{"formula": "Lu5Cu4Al", "sg": "P4/mmm", "xc": "r²SCAN+SOC", "cell volume per atom [Å^3/atom]": 19.5}
{"formula": "PrRuSi", "sg": "P4/nmm", "observed": "ordered moment = 2.67 μB (for Pr, neutron diffraction)", "xc": "HSE06", "near-Fermi-level density of states (DOS, window half-width ≈ 0.2 eV) [states/eV per atom]": 0.534, "spin polarisation of the electronic states near the Fermi level [%]": -26.30, "largest local spin magnetic moment μ_spin [Bohr magnetons]": 2.095}
{"formula": "intermetallic NiPt", "sg": "Amm2", "case": "+1% uniaxial strain along [001]", "observed": "unstrained NiPt (disordered, Fm-3m): saturation moment per atom = 0.25 μB (disordered, vibrating sample magnetometer)", "xc": "BLYP", "net spin moment [Bohr magnetons per atom]": 0.56}
{"formula": "intermetallic Sc₅Ag₄Zn", "sg": "P4/mmm", "xc": "PET-OMAD-S (machine-learned potential)", "cell volume per atom [Å^3/atom]": 19.0}
{"formula": "BaIrIn2", "sg": "Cmcm", "case": "-0.5% biaxial strain in the (001) plane", "observed": "BaIrIn2 (Cmcm): a = 4.433, b = 11.513, c = 8.06 Å (diffraction, on the paper's own axes)", "xc": "r²SCAN", "unit-cell edge length a [Å]": 4.466, "b [Å]": 11.58, "c [Å]": 8.099, "density [g cm⁻³]": 8.867, "average nearest-neighbor distance [Å]": 2.881, "minimum first-shell distance around In [Å]": 2.798}
{"formula": "intermetallic LaNb₂Al₄", "sg": "I4/mmm", "xc": "r²SCAN", "lowest zone-center optical phonon frequency (negative if imaginary) [1/cm]": 118.8}
{"formula": "C₁₃H₁₀N₄Te₅", "sg": "C2", "case": "+0.75% biaxial strain in the (010) plane", "xc": "r²SCAN+D3(BJ)", "cell volume per atom [Å^3/atom]": 14.8}
{"formula": "rubidium scandium sulfide RbScS₂", "sg": "P6₃/mmc", "observed": "RbScS2 (R-3m): volume = 23.98 Å³/atom (293 K, diffraction)", "xc": "LDA", "cell volume per atom [Å^3/atom]": 22.6}